crystal & symmetry & case & lab value & method & remark & result \\
\hline
MoNb2ZrS8 & Pmm2 & - & - & HSE06+D3(BJ) & - & net spin moment 0.06 μB per atom \\
(1 1 0)-oriented Cu2PdY3 surface & P4/mmm & thickness t = 7.3 Å & - & DFT-HSE06 & doubtful: it includes the strain energy of another functional's geometry & E_surf 1.10 J m⁻² \\
(11-20)-oriented HgCd3S2Te2 surface & P3m1 & thickness t = 6.5 Å & - & DFT-r2SCAN & - & conduction band minimum below the vacuum level 3.81 eV \\
(1 0 0)-oriented AlGaN2 surface & Pna21 & thickness t = 8.2 Å & - & EV93 & - & conduction band minimum below the vacuum level 2.85 eV \\
Si2N2O & Cmc21 & - & a = 8.843, b = 5.473, c = 4.835 Å (diffraction, on the paper's own axes), density 2.81 g/cm³ (orthorhombic, theoretical (full) density) & DFT-HSE06 & - & lattice parameter a 8.887 angstrom; b 5.505 angstrom; unit-cell edge length c 4.856 angstrom; ρ 2.801 g/cm3; ⟨dNN⟩ 1.661 angstrom; mean N–neighbor distance (3 nearest neighbors) 1.723 angstrom \\
SnPb4Te5 & Immm & neutral copper at an interstitial site (Cu_i), 30-atom cell, chemical potentials of the pure elements & - & DFT-PBEsol & - & ΔEf 1.10 eV \\
antiperovskite InNi3N & - & - & - & r2SCAN-L & - & density of electronic states g(E) within roughly 0.4 eV on either side of the Fermi level 0.443 states/eV per atom \\
(1 1 0)-oriented InSrP surface & P4/nmm & thickness t = 9.1 Å & - & TASK & - & workfunction 3.51 eV \\